First-principles data

MgBeSe2 (space group I-42d); DD-r2SCANH with spin-orbit coupling; theoretical band-gap energy: 4.21 eV
ZrSiS (space group P4/nmm); r²SCAN; theoretical band-gap energy: 0.00 eV; vs expt.: band gap = 0 eV (tetragonal layered, metallic, no gap)
BaTb2MgO5 (space group Pnma); HSE06 (remark: 4f levels left out); theoretical band-gap energy: 4.96 eV
Cd2SiS4 (space group I-42m); G0W0 with spin-orbit coupling; theoretical band-gap energy: 3.66 eV